DFT results

We ran HSE06 hybrid DFT on orthorhombic Y3TaO7 (#63) (sheared by +6.75% between the [001] and [100] axes) and found that its calculated electronic band gap is 4.97 eV.
We ran PBEsol0 on triclinic C14H12Br4 (#2) (under 0.5 GPa) and found that its calculated electronic band gap is 3.99 eV.
We ran r2SCAN meta-GGA on tetragonal V2CrMo3Mn6 (#107) and found that its calculated electronic band gap is 0.00 eV.
When orthorhombic Ru3Ir2PdNi6 (#25) (with the lattice vectors of Fe3Ir2PdNi6) is calculated with HSE06 hybrid DFT, the calculated electronic band gap is 0.00 eV.
When hexagonal LiBa2CuAs2 (#187) is calculated with optB88-vdW, the calculated electronic band gap is 0.47 eV.
When rhombohedral Fe2AsI (#160) is calculated with r²SCAN+rVV10, the calculated electronic band gap is 0.00 eV.
When cubic TaPtSi (#216) is calculated with HSE06 hybrid DFT, the calculated electronic band gap is 0.00 eV.
When monoclinic Zr2TiPtS8 (#10) (uniaxial strain ε = +3.6% along [010]) is calculated with HSE06+D3, the calculated electronic band gap is 1.16 eV.
We ran DFT-LDA on monoclinic Ba3Sr3Ir3Al2Ga (#8) (uniaxial strain ε = +0.8% along [010]) and found that its calculated electronic band gap is 0.00 eV.
We ran DSH on tetragonal aluminium(II) oxide (AlO) (#92) (with the lattice vectors of GaO) and found that its calculated electronic band gap is 5.16 eV.
We ran CAM-B3LYP on orthorhombic SiP (Cmc21) (remark: doubtful: the k-mesh, or the interpolation on it, may be too coarse) and found that its calculated electronic band gap is 5.39 eV. Measurements on SiP (Cmc21) find a band gap of 1.71 eV.
We ran PBEsol+SOC on tetragonal Fe2AgGa3 (#123) and found that its calculated electronic band gap is 0.00 eV.
When tetragonal MgSnS2 (#129) (with the lattice vectors of MgSnSe2) is calculated with N12-SX, the calculated electronic band gap is 1.60 eV.
When Ti3Nb4N7 (R-3m) (at 6 GPa) is calculated with r2SCAN meta-GGA, the calculated electronic band gap is 0.00 eV.
When CaNiO2 (P4/mmm) is calculated with r2SCAN meta-GGA, the calculated electronic band gap is 0.00 eV.
We ran HSE12s on monoclinic Co3PtGe4 (#12) and found that its calculated electronic band gap is 0.00 eV.
We ran HSE06 hybrid DFT on Fe7InN2 (Fm-3m) (-0.75% biaxial strain in the (001) plane) and found that its calculated electronic band gap is 0.00 eV.
When CoCd (P6/mmm) (spins 120° order) is calculated with BLYP, the calculated electronic band gap is 0.00 eV.
We ran HSE06 hybrid DFT on orthorhombic CsAuMnTe2 (#67) (magnetic ordering: UUD) and found that its calculated electronic band gap is 2.01 eV.
We ran HSE06 hybrid DFT on cubic Cs2PoI6 (#225) and found that its calculated electronic band gap is 2.32 eV.
When MgZn5S6 (C222) (-3% uniaxial strain along [001]) is calculated with HSE06 hybrid DFT, the calculated electronic band gap is 3.47 eV.
When hexagonal Mo4SiC2P (#187) is calculated with rVV10, the calculated electronic band gap is 0.00 eV.
When Cr3AgSe8 (C2/m) is calculated with HSE06 hybrid DFT, the calculated electronic band gap is 0.00 eV.
When monoclinic ZrPtS4 (#10) is calculated with GW (G0W0@r²SCAN), the calculated electronic band gap is 1.61 eV.
When triclinic W2Mo2Ni (#1) (+1.5% (001) biaxial strain) is calculated with HSE06 hybrid DFT, the calculated electronic band gap is 0.00 eV.
We ran HSE06 hybrid DFT on Sr2NiTeO6 (Immm) (spins parallel) and found that its calculated electronic band gap is 3.10 eV. Measurements on Sr2NiTeO6 (C2/m) find a band gap of 3.97 eV (powder, diffuse reflectance).
We ran rev-vdW-DF2 on monoclinic NbCr2Se5S (#8) (uniaxial strain ε = -0.5% along [010]) and found that its calculated electronic band gap is 0.00 eV.
We ran PBE0 on BaSc4O7 (Pmmn) and found that its calculated electronic band gap is 6.29 eV.
We ran DFT-LDA on B2 CoGa (Pm-3m) and found that its calculated electronic band gap is 0.00 eV.
We ran HSE06 hybrid DFT on Si2C3 (C2/m) (+2% uniaxial strain along [100], other dimensions held) and found that its calculated electronic band gap is 1.97 eV.
We ran HISS on tetragonal Mg2HfPb (#123) (sheared by +2.25% between the [100] and [001] axes) and found that its calculated electronic band gap is 0.00 eV.
We ran r2SCAN meta-GGA on Pd5Ag2Cu2Sn3 (Imm2) (+2.4% uniaxial strain along [001]) and found that its calculated electronic band gap is 0.00 eV.